Computed values

Crystal  Symmetry  Case  Functional  Remark  Result  measured
tetragonal Y4RuAg3  P4/mmm, tetragonal  -  r2SCAN  -  intrinsic resistivity at 300 K 20.5 μΩ cm  -
LaScIn2O6  R-3  +1.6% uniaxial strain along [11-20], other dimensions held  PBEsol  -  softest optical mode frequency at q = 0 (negative if unstable) 102.1 cm⁻¹; average ε_∞ 4.271; zero-frequency electronic refractive index (directional average) 2.067  -
triclinic CsRb3As4H4  P1, triclinic  -  r2SCAN+D4  -  hole eff. mass (directional harmonic avg.) 0.535 m_0; mixing energy relative to CsAsH and RbAsH in the C2/m structure 4.383 meV per atom  -
RbBiSeTe  R3m  -  HSEsol  -  theoretical VBM–CBM gap 1.68 eV  -
monoclinic Sr2Pt2Si3Ge3  C2, monoclinic  -  SevenNet-l3i5 (machine-learned potential)  -  isotropic aggregate V_S 1.815 km s⁻¹; Debye temperature Θ_D from the average sound velocity 224.1 K  -
tetragonal Ga4AlP4As  I-4m2, tetragonal  -  r2SCAN+SOC  -  mean atomic volume 20.8 Å³ per atom  -
orthorhombic Li2TaNbO6  Amm2, orthorhombic  +0.5% biaxial strain parallel to (001)  AM05  -  energy difference ΔE with respect to the unstrained lattice 0.240 meV per atom; avg. in-plane stress (+ = tension) 0.664 GPa  -
rhombohedral KZn2BO3Cl2  R32, rhombohedral  +1.5% biaxial strain parallel to (0001)  PBEsol  -  mean atomic volume 20.7 Å³ per atom  -
trigonal ScHf3C2S2  P3m1, trigonal  -  r2SCAN  -  ΔE_f -1.55 eV per atom  -
monoclinic ZrTi2O6  Cm, monoclinic  -  r2SCAN+D3(BJ)-ATM  -  average ε_∞ 5.390; zero-frequency electronic refractive index (directional average) 2.322  -
cubic ScTiW4  F-43m, cubic  -  LDA  -  mean atomic volume 17.0 Å³ per atom  -
rhombohedral CaAu2Al  R-3m, rhombohedral  -  r2SCAN  -  density 8.832 g/cm^3; mean nearest-neighbour (NN) spacing 2.769 angstrom; cell parameter a 4.449 angstrom; lattice parameter c 15.17 angstrom; average of the 7 shortest interatomic distances from the Au site 2.805 angstrom  -
triclinic Mg4SnGe3N8  P1, triclinic  -  r2SCAN  -  static k value 9.0  -
rhombohedral Y2RuCo3  R-3m, rhombohedral  using the Sc2RuCo3 cell parameters  HSE06  -  theoretical VBM–CBM gap 0.00 eV  -
hexagonal La3Al4Ge2  P-62m, hexagonal  -  PBEsol  without LO-TO splitting  maximum zone-center phonon frequency (no LO-TO splitting) 287 cm⁻¹  -
orthorhombic hafnium germanate (HfGeO4)  Pmmm, orthorhombic  -  PET-OMAD-S (machine-learned potential)  -  bulk modulus B_0 210 GPa  HfGeO4 (I41/a): bulk modulus = 242 GPa (high-pressure angle-dispersive powder X-ray diffraction)
BeZn4S3Te2  R3m  -1% biaxial strain in the (10-10) plane  HSE06  -  lattice parameter c 48.47 angstrom; density 4.686 g/cm^3; mean nearest-neighbour (NN) spacing 2.378 angstrom; shortest bond length from Zn to its first coordination sphere 2.312 angstrom; longest Zn–X distance (X = first-shell neighbor) 2.592 angstrom; lattice strain perpendicular to the (10-10) planes 0.923 %  -
hexagonal LiAgF2  P63/mmc, hexagonal  -  r2SCAN  -  static k value 11.7  -
Co2Al3Si  Pn-3m  -  PET-OMAD-S (machine-learned potential)  -  bulk modulus B_0 137 GPa  -
Sr2PtAl  Amm2  -  PBEsol  -  ΔE_f -0.57 eV per atom  -
monoclinic Hg2Ge2Bi3As  C2, monoclinic  -  HSE06  -  ΔE_f 0.12 eV per atom  -
orthorhombic YRhIn2  Cmcm, orthorhombic  +1.6% biaxial strain parallel to (100)  r2SCAN  -  mean atomic volume 21.9 Å³ per atom  -
tetragonal Ni5SbTe2  I4/mmm, tetragonal  -  LDA  -  mean atomic volume 16.0 Å³ per atom  -
hexagonal LaNiZn4  P-6m2, hexagonal  -  r2SCAN  -  (ρλ)_c 10.76 10⁻¹⁶ Ω m²  -
orthorhombic ZrCo2Ge  Immm, orthorhombic  -  r2SCAN  -  magnetic moment 0.50 μB/atom  -
monoclinic CdGe2I6  C2/m, monoclinic  -  r2SCAN+rVV10  -  mean atomic volume 35.8 Å³ per atom  -
rhombohedral GeSi8C  R3m, rhombohedral  +0.5% biaxial strain parallel to (10-10)  PBEsol  -  electronic DOS in a window of about ±0.2 eV centered on the Fermi energy 0.092 states/eV per atom; energy difference ΔE with respect to the unstrained lattice 0.575 meV per atom; avg. in-plane stress (+ = tension) 1.010 GPa  -
trigonal In6P2As3Sb  P3m1, trigonal  -  GFN1-xTB (tight binding)  without LO-TO splitting  maximum zone-center phonon frequency (no LO-TO splitting) 338 cm⁻¹  -
tetragonal LuZrTi2P2  I4mm, tetragonal  -1.5% biaxial strain parallel to (001)  PBEsol  -  electronic DOS in a window of about ±0.2 eV centered on the Fermi energy 0.672 states/eV per atom; energy difference ΔE with respect to the unstrained lattice 7.067 meV per atom; avg. in-plane stress (+ = tension) -4.749 GPa  -
orthorhombic lead tungstate (PbWO4)  Cmcm, orthorhombic  -  PBEsol  -  ΔE_f -1.91 eV per atom  PbWO4 (stolzite, I41/a): formation enthalpy = -268.1 kcal/mol
tetragonal EuPtSn2Si  I4mm, tetragonal  -  PET-OMat-S (machine-learned potential)  -  Hill-averaged shear modulus G_H 26.45 GPa; Hill-averaged Young's modulus 71.15 GPa; elastic modulus C11 100.5 GPa; elastic modulus C12 58.49 GPa; elastic modulus C13 63.61 GPa; elastic modulus C33 120.4 GPa  -
rhombohedral B6AlP5As2  R3m, rhombohedral  -  PBEsol  without LO-TO splitting  maximum zone-center phonon frequency (no LO-TO splitting) 782 cm⁻¹  -